Calculated properties

crystal	symmetry	case	theory	remark	net magnetic moment [μB per atom]	lab value
CoAg	P4/mmm, #123	-	DFT (PBEsol)	-	0.9	-
Fe2PtNi	Pmmm	(110) surface, 6.4 Å film	WC	-	1.7	-
chromium(III) tantalate (CrTaO4)	Cmmm, #65	-	vdW-DF-C09	-	0.5	-
vanadium trichloride (VCl3)	R-3, #148	-	r2SCAN meta-GGA	-	0.5	-
YNiO3	Pnma	-	r2SCAN+rVV10	-	0.2	-
chromium(III) bromide (CrBr3)	R-3, #148	-	rev-vdW-DF2	-	0.8	saturation moment per atom 0.75 μB (layered rhombohedral, magnetization)
L10 NiFe	P4/mmm	(110) surface, 10.5 Å film	rVV10	-	1.6	-
CoTa2O6	P42/mnm	(001) surface, 9.0 Å film	HSE06 hybrid DFT	-	0.3	-
(10-10)-oriented CoFe surface	R-3m, #166	3.6 Å film	DFT (PBEsol)	-	2.3	-
alpha-elemental iron	-	-	DFT-LDA	doubtful: the pseudopotential, basis or grid may have caused an error	2.3	saturation moment per atom 2.2 μB (bcc)
FeCoMnNi	P4mm, #99	-	DFT (PBE)	-	2.2	FeCoMnNi (fcc, Fm-3m): saturation moment per atom 0.19 μB (as-cast, not at 0 K)
praseodymium sesquioxide (Pr2O3)	P-3m1, #164	(0001) slab, 5.9 Å film	DFT (PBEsol)	-	0.8	-
(110)-oriented Heusler MnNi2Sn surface	Fm-3m, #225	6.3 Å film	r2SCAN meta-GGA	-	1.2	-
VSe2	P-3m1	-	LDA (VWN)	not the ground state	0.0	-
InTiF4	P-43m, #215	-	DFT (PBE)	-	0.2	-
(010)-oriented FeCoB surface	Ima2, #46	5.0 Å film	DFT (PBE)	-	1.1	-
nickel (Ni)	-	-	rSCAN	-	0.7	saturation moment per atom 0.6 μB (bulk value)
(100)-oriented Fe2AlB2 MAB phase surface	-	8.7 Å film	DFT (PBEsol)	-	0.4	-
NbN	-	(10-10) film, about 8 Å thick, with Mo for the outermost Nb	PW91	-	0.2	-
RuCoAl	I4mm, #107	-	DFT (PBEsol)	-	0.7	-
VNbO4	I-4m2	(100) surface, 3.9 Å film	DFT (PBEsol)	-	0.3	-
Cd3CoS4	Amm2	-	DFT (PBE)	-	0.4	-
FeCo3PdNi3	P-4m2	-	DFT (PBEsol)	-	1.2	-
CoIr	P4/mmm, #123	-	DFT (PBE)	-	0.6	-